Ti3CN2 [C2/m]; PET-OMat-S (machine-learned potential); volume: 9.8 Å³ per atom
Zn2SnGeO6 [R3]; GGA-PBE; volume: 11.1 Å³ per atom
TaC [P6_3/mmc]; PET-OMAD-S (machine-learned potential); volume: 12.9 Å³ per atom [observed: TaC (Fm-3m): volume = 11.04 Å³/atom (diffraction)]
In2Ga5P7 [R3m]; GFN1-xTB (tight binding); volume: 23.3 Å³ per atom
LiNiO2 [P4/mmm]; GGA-PBE; volume: 8.0 Å³ per atom
NaBiS2 [P4/mmm]; MACE-MPA-0 (machine-learned potential); volume: 23.4 Å³ per atom
NiSi2 [Fm-3m]; r²SCAN; volume: 13.0 Å³ per atom [observed: volume = 13.17 Å³/atom (diffraction)]
LiGaHf2O6 [Pmm2]; GGA-PBEsol; volume: 13.2 Å³ per atom
PbGe [F-43m], ε_[111] = +0.8%, uniaxial; GGA-PBEsol; volume: 31.5 Å³ per atom
Ta4WTiC6 [C2/m], -2.4% isotropic strain within the (100) plane; vdW-DF-cx; volume: 10.5 Å³ per atom
AsGaY2N4 [Pm]; GGA-PBEsol; volume: 15.1 Å³ per atom
Y4AlN5 [R-3m]; MACE-MPA-0 (machine-learned potential); volume: 13.5 Å³ per atom
WMoS2Se2 [P-6m2], +0.5% isotropic strain within the (0001) plane; rev-vdW-DF2; volume: 19.7 Å³ per atom
Mg3PbS4 [Pm-3m]; GGA-PBE; volume: 20.7 Å³ per atom
ScNbN2Br2 [P-6m2]; GGA-PBEsol; volume: 17.8 Å³ per atom
TiSi2C3 [P3m1]; rVV10; volume: 10.9 Å³ per atom
wurtzite InP [P6_3mc]; PET-OMat-S (machine-learned potential); volume: 26.4 Å³ per atom [observed: InP (F-43m): volume = 25.41 Å³/atom (diffraction)]
ScGe2SbSe5 [P3m1]; rVV10; volume: 25.1 Å³ per atom
Hg5SSe2Te2 [R3m]; GGA-PBE; volume: 32.4 Å³ per atom
alpha-ZnAl2S4; revPBE; volume: 18.7 Å³ per atom [observed: volume = 17.88 Å³/atom (diffraction)]
BaCaTi2O6 [P4mm], +1.5% isotropic strain within the (001) plane; GGA-PBE; volume: 12.8 Å³ per atom
Cs4HfZrI12 [R-3m], -1% isotropic strain within the (10-10) plane; GGA-PBEsol; volume: 42.0 Å³ per atom
BaSrZr2O6 [Amm2], +2.4% isotropic strain within the (001) plane; SevenNet-0 (machine-learned potential); volume: 15.6 Å³ per atom
CaPbHf2O6 [P4/mmm]; MACE-MPA-0 (machine-learned potential); volume: 14.1 Å³ per atom